First-principles data

## Al6P3AsSb2 in P3m1, +1% uniaxial strain along [0001]
revTPSS results
volume: 24 A^3/atom

## Sn$_{2}$Te$_{3}$ in #12
rVV10 results
volume: 33 A^3/atom

## rubidium hexachloroplumbate(IV) in #225
DFT (PBEsol) results
volume: 29 A^3/atom
expt.: volume = 29.63 Å³/atom (diffraction)

## Ti$_{2}$InN in #194
OFR2 results
volume: 14 A^3/atom

## MgCdHg$_{2}$S$_{4}$ in #6
r2SCAN meta-GGA results
volume: 25 A^3/atom

## elpasolite-type Cs$_{2}$NaAlF$_{6}$, ε$_{biax}$ = +1% in the (001) plane
PET-OMat-S (machine-learned potential) results
volume: 17 A^3/atom
expt.: unstrained Cs2NaAlF6 (R-3m): volume = 16.42 Å³/atom (diffraction)

## RhCo2Sn in P4/mmm
HSEsol results
volume: 14 A^3/atom

## GeBi4Te7 in P-3m1
GFN1-xTB (tight binding) results
volume: 29 A^3/atom

## wurtzite boron monophosphide, ε$_{biax}$ = +1% in the (10$\bar{1}$0) plane
GFN1-xTB (tight binding) results
volume: 12 A^3/atom
expt.: unstrained BP (F-43m): volume = 11.68 Å³/atom (diffraction)

## dimagnesium silicide in #225, uniaxial strain ∥ [111]: -1%
WC results
volume: 21 A^3/atom
expt.: unstrained Mg2Si (Fm-3m): volume = 21.22 Å³/atom (diffraction)

## lanthanum yttriate in #148
PET-OMat-S+D3(BJ) (machine-learned potential) results
volume: 16 A^3/atom

## Be$_{3}$MgSeTe$_{3}$ in #160, uniaxial strain ∥ [0001]: -0.8%
HSE06 hybrid DFT results
volume: 23 A^3/atom

## Ge$_{3}$Si in #115, uniaxial strain ∥ [001]: +1.5%
r2SCAN meta-GGA results
volume: 22 A^3/atom

## In3Se2S2 in C2/m, -4.5% biaxial strain in the (001) plane
PET-OMat-S (machine-learned potential) results
volume: 24 A^3/atom

## yttrium oxytelluride in #139, uniaxial strain ∥ [100]: -0.8%
HSE06 hybrid DFT results
volume: 19 A^3/atom

## HfZrPt$_{2}$Ga$_{4}$ in #38
HISS results
volume: 17 A^3/atom

## MgTaZn in #129
SOGGA11 results
volume: 19 A^3/atom

## NbW$_{3}$ in #71, pressurized to 2 GPa
HSE06 hybrid DFT results
volume: 16 A^3/atom

## YP$_{2}$ in #191
DFT (PBEsol) results
volume: 18 A^3/atom

## MgNiCuZn in #216
DFT (PBEsol) results
volume: 13 A^3/atom

## vacancy-ordered double perovskite cesium hexachlorotellurate(IV)
DFT (PBEsol) results
volume: 31 A^3/atom
expt.: volume = 31.69 Å³/atom (diffraction)

## TiSTe in #164, ε$_{biax}$ = -1.5% in the (0001) plane
DFT-LDA results
volume: 20 A^3/atom

## Ge$_{5}$Si$_{3}$ in #160, uniaxial strain ∥ [11$\bar{2}$0]: +2.4%
DFT (PBEsol) results
volume: 22 A^3/atom

## BaSrO$_{4}$ in #65, ε$_{biax}$ = +0.5% in the (100) plane
MACE-MPA-0 (machine-learned potential) results
volume: 16 A^3/atom

## SrZrPd$_{2}$ in #123
r2SCAN meta-GGA results
volume: 22 A^3/atom

## CdZn2HgSeTe3 in Cm
r2SCAN meta-GGA results
volume: 30 A^3/atom

## ZrV in #129
vdW-DF-cx results
volume: 18 A^3/atom

## PbZrP2O8 in P-3m1
SevenNet-0 (machine-learned potential) results
volume: 15 A^3/atom

## BaCuSn in #129
DFT (PBEsol) results
volume: 28 A^3/atom

## Al$_{2}$Se$_{5}$ in #87, ε$_{biax}$ = +0.5% in the (001) plane
PBEsol+D3(BJ)-ATM results
volume: 22 A^3/atom

## GaAl2BP4 in Pm
GFN1-xTB (tight binding) results
volume: 19 A^3/atom

## Zn2Cd2SSe2Te in Cm
DFT (PBEsol) results
volume: 25 A^3/atom